Ta2Cu3Ni3 in P-6m2 by EAM (force field) => c44 53.18 GPa, highest Gamma-point phonon wavenumber of the calculated cell 282.4 1/cm, VRH Poisson's ratio 0.340, longitudinal acoustic velocity (polycrystalline average) 4.901 km/s, transverse elastic wave velocity in the polycrystal 2.411 km/s, Debye temperature from elastic constants 350.2 K
intermetallic AgBi in Pmma, #51 by r²SCAN => cell volume per atom 25 A^3/atom
hafnium indium nitride (HfInN2) in P4/nmm, #129, 4/4 superlattice by HSE => calculated electronic band gap 0.0 eV
nickel aluminum boride (Ni2AlB2) in Cmmm, #65 by r2SCAN-L (remark: doubtful: it includes the strain energy of another functional's geometry) => formation enthalpy -0.2 eV/atom
magnesium scandium oxide (MgSc2O) in R-3m, #166 by SevenNet-l3i5 (machine-learned potential) => GH 47.63 GPa, aggregate Young's modulus Y (VRH) 125.5 GPa, c11 201.1 GPa, c12 109.4 GPa, c13 54.55 GPa, c33 200.8 GPa
AlB2-type magnesium diboride by AM05 => formation enthalpy -0.1 eV/atom; vs experiment: formation enthalpy = -51.5 kJ/mol (calorimetry)
Mg3ZnSe4 in P-43m by mBJ => photon energy at which the absorption coefficient reaches 10 μm⁻¹ 4.383 eV, R(589 nm) 13.48 %, n at 589 nm 2.160, extinction coefficient k at 589 nm 0.000, n at 193 nm 2.863, extinction coefficient k at 193 nm 1.622
Ni2BC in Amm2, #38, 1/1 superlattice by LDA => formation enthalpy 0.1 eV/atom
Mn2SSe2, sheet, two layers, turned 180°, Se over Se by r2SCAN+rVV10 => DOS within ~0.2 eV of EF 0.267 states/eV per atom, spin polarisation near the Fermi level 99.98 %, maximum local spin moment 4.016 Bohr magnetons, interlayer binding energy of the bilayer 0.236 J/m2
Hg2Cd2Mg2S4TeSe in Cm, #8, 1/1 superlattice by HSE => average nearest-neighbor distance around Cd (CN = 4) 2.616 angstrom, average nearest-neighbor distance around Hg (CN = 4) 2.615 angstrom
SiGeO4 in P222_1, #17, 2/2 superlattice by HSE => cell volume per atom 16 A^3/atom
GaInRb2As2H2 in P3m1, #156, 3/3 superlattice by PET-OMAD-S (machine-learned potential) => cell volume per atom 24 A^3/atom
Cu4Ge2TeSSe4 in Cm, #8, 1/1 superlattice by PBEsol+D3(BJ) => photon energy at which the absorption coefficient reaches 10 μm⁻¹ 0.906 eV, R(589 nm) 34.92 %, n at 589 nm 3.133, extinction coefficient k at 589 nm 1.475, n at 193 nm 2.108, extinction coefficient k at 193 nm 2.056
intermetallic PtPdNiGa in Pmmm, #47 by HSE => formation enthalpy -0.6 eV/atom
CsZnAs in P63/mmc by SCAN+rVV10 => calculated electronic band gap 0.7 eV
barium lithium arsenide (BaLiAs) in Cmcm, #63 by r²SCAN => formation enthalpy -1.0 eV/atom
CaCdO2 in P4/mmm, 3 + 3 superlattice by HSE => calculated electronic band gap 2.2 eV; vs experiment: Cd0.5Ca0.5O (alloy, Fm-3m): optical gap = 2.83 eV
intermetallic Ni6MnBi in R-3m, #166, 2/2 superlattice by HISS => magnetization M 1.0 μ_B/atom
Mo2B3 in Cmcm by PBEsol+DMFT => largest paramagnetic-state d-shell local moment at long times 0.125 Bohr magnetons, largest instantaneous d-electron local moment 1.728 Bohr magnetons, ratio of the quasiparticle effective mass to the band mass 1.089
intermetallic VPdIr2Pt2 in Cm, #8, 2/2 superlattice by r²SCAN => formation enthalpy -0.2 eV/atom
lanthanum(III) selenide in P2_1/m, #11 by r²SCAN => formation enthalpy -2.3 eV/atom; vs experiment: La2Se3 (I-43d): formation enthalpy = -933.5 kJ/mol
rubidium zinc phosphide (RbZnP) in P6_3/mmc, #194 by PET-MAD-S 1.6+D3(BJ) (machine-learned potential) => c44 20.80 GPa, VRH Poisson's ratio 0.205, longitudinal acoustic velocity (polycrystalline average) 4.644 km/s, transverse elastic wave velocity in the polycrystal 2.827 km/s, Debye temperature from elastic constants 316.7 K
zirconium indium nitride (Zr2InN) in R-3m, #166 by MACE-MPA-0 (machine-learned potential) => cell volume per atom 18 A^3/atom
sodium silver cadmium selenide (NaAgCdSe2) in P3m1, #156 by PET-OMAD-S (machine-learned potential) => formation enthalpy -0.6 eV/atom
indium nitride in P4_2/mnm, #136 by PET-OMat-S (machine-learned potential) => cell volume per atom 17 A^3/atom; vs experiment: InN (P63mc): volume = 15.39 Å³/atom (diffraction)
intermetallic SrZnIn2Sn in I4mm, #107 by HSE (remark: doubtful: it includes the strain energy of another functional's geometry) => formation enthalpy -0.3 eV/atom
barium calcium sulfide (Ba3Ca3S5) in C2/m, #12, 2/2 superlattice by PET-OMAD-S (machine-learned potential) => bulk modulus K 44 GPa
intermetallic Ni6CuAu in P2/m, #10, 1/1 superlattice by EAM (force field) => GH 60.82 GPa, aggregate Young's modulus Y (VRH) 160.8 GPa, VRH Poisson's ratio 0.322, longitudinal acoustic velocity (polycrystalline average) 4.637 km/s, transverse elastic wave velocity in the polycrystal 2.376 km/s, Debye temperature from elastic constants 348.0 K
intermetallic Sc4Au2ZnAl in R-3m, #166 by HISS => cell volume per atom 19 A^3/atom
titanium vanadium boride (TiVB2) in P2_1/c, #14, 2/2 superlattice by r²SCAN => mass per unit volume 5.109 g/cc, average nearest-neighbor distance ⟨dNN⟩ 2.020 angstrom, cell parameter a 5.976 angstrom, b 4.447 angstrom, lattice parameter c 5.892 angstrom, conventional unit-cell parameter β 90.00 °
intermetallic Mo4IrRhCo2 in P4/nmm, #129, 2/2 superlattice by r2SCAN+rVV10 => cell volume per atom 14 A^3/atom
intermetallic Pt4CoNi in P4/mmm, #123, 1/1 superlattice by EAM (force field) => bulk modulus K 244 GPa